Crystal & Space group & Functional & Computed Eg^dir [eV] & expt. \\
\hline
Cu3PSe4 (copper selenophosphate) & Pmn21 & HSE06 & 1.292 & band gap = 1.35 eV (optical band gap) \\